Calculated properties

Cd1 I3 (C2, #5) (+0.8% biaxial strain in the (100) plane) was studied in r2SCAN meta-GGA, where its volume equals 46.2 Å³ per atom. Within r2SCAN meta-GGA, Ba1 Ge1 Ir1 (P4/nmm, #129) is found to have a density of states within about 0.2 eV of the Fermi level of 0.632 states/eV per atom. Within AK13, Hg2 S2 Se1 Zn1 (C2, #5) (remark: doubtful) is found to have an electron effective mass of 0.48 electron masses. Experimentally, unstrained CrPt3 (Pm-3m) has a volume of 14.52 Å³/atom (diffraction). L12 CrPt3 (Pm-3m, #221) (+3% biaxial strain in the (110) plane) was studied in DFT (PBEsol), where its volume equals 15.0 Å³ per atom. Measurements on ZrTiO4 (alloy, Pbcn) find a formation enthalpy of -2024 kJ/mol (298.15 K, oxide-melt solution calorimetry). Within r2SCAN meta-GGA, ZrTiO4 (zirconium titanate) (C2/m, #12) is found to have a formation energy of -3.52 eV per atom. Within BLYP, Ni6 Pb1 Ti1 (P4/mmm, #123) (on the lattice of TiNi6Ge) is found to have a calculated band gap of 0.00 eV. SrSiO3 (Pm-3m) was studied in HSE06 hybrid DFT, where its calculated smallest direct gap equals 5.454 eV and its hole mass (harmonic mean over directions) equals 0.859 m_e. Ir1 Ta1 (P4/nmm, #129) was studied in rSCAN (remark: doubtful: it includes the strain energy of another functional's geometry), where its formation energy equals -0.42 eV per atom. Al1 As5 Y4 (I4/m, #87) was studied in PET-OMAD-S (machine-learned potential) (remark: without LO-TO splitting), where its highest zone-center phonon equals 212 cm⁻¹. As1 Ba1 O6 Rh1 (P-31c, #163) was studied in MACE-MPA-0 (machine-learned potential), where its elastic constant C44 equals 29.32 GPa, its Poisson's ratio (Hill average) equals 0.331, its longitudinal speed of sound in a polycrystal equals 5.462 km/s, its transverse speed of sound in a polycrystal equals 2.743 km/s and its elastic Debye temperature equals 370.7 K. Within HSE06+D3(BJ), Cl3 Co1 Li1 (Cmc2_1, #36) (spins ferromagnetic) (remark: doubtful: it includes the strain energy of another functional's geometry) is found to have a formation energy of -1.61 eV per atom. Within DFT (PBEsol), VIr2Co (Pmmn) is found to have a formation energy of -0.40 eV per atom. Within r2SCAN meta-GGA, Cd1 Ge3 Se2 Te2 (R3m, #160) is found to have a formation energy of -0.18 eV per atom. Mn3 Pd12 V1 (P4/mmm, #123) was studied in r2SCAN meta-GGA, where its volume equals 14.8 Å³ per atom. Co2 Nb1 Ta1 (P2_1/m, #11) was studied in MACE-MPA-0 (machine-learned potential), where its bulk modulus equals 214 GPa. Within PET-OMAD-S (machine-learned potential), Ca4 Cl1 P1 S2 (I4/mmm, #139) is found to have a lowest optical phonon at the zone centre (negative if imaginary) of 111.4 cm⁻¹. Within PET-OMat-S (machine-learned potential), C3 N3 Ta2 W4 (P3m1, #156) is found to have a formation energy of -0.42 eV per atom. Co6 Hf1 Si6 Ta1 Ti1 (Fmm2, #42) was studied in r2SCAN+rVV10, where its density of states within about 0.4 eV of the Fermi level equals 0.484 states/eV per atom. Within PBEsol+DMFT, Ga1 Ni7 (I4/mmm, #139) (on the lattice of Fe7Ga) is found to have a largest lasting moment of a d shell in the paramagnet of 0.435 μB, a largest instantaneous moment of a d shell of 1.046 μB and a mass enhancement of the quasiparticles of 2.328. Cu4 Mn1 S5 (I-4, #82) (+2% biaxial strain in the (001) plane, other dimensions held) was studied in HSE06 hybrid DFT, where its density of states within about 0.2 eV of the Fermi level equals 0.270 states/eV per atom, its spin polarisation near the Fermi level equals 98.79 % and its largest spin moment on one atom equals 3.411 μB. Within HSE12s+SOC, Bi2 P2 Ti3 Zr1 (P-6m2, #187) (at 10 GPa) is found to have a density of states within about 0.4 eV of the Fermi level of 0.331 states/eV per atom. Within HSE06 hybrid DFT, Al3 Ga2 P5 (Cm, #8) (-1.5% uniaxial strain along [100]) is found to have a calculated smallest direct gap of 2.875 eV and a median energy of the optical transitions of 5.561 eV. K1 Np2 Te6 (Immm, #71) (+3% biaxial strain in the (001) plane) was studied in HSE06 hybrid DFT, where its calculated band gap equals 0.00 eV. Within SevenNet-l3i5 (machine-learned potential), Ca2 In9 Sc1 (I4/mmm, #139) (remark: without LO-TO splitting) is found to have a highest zone-center phonon of 152 cm⁻¹.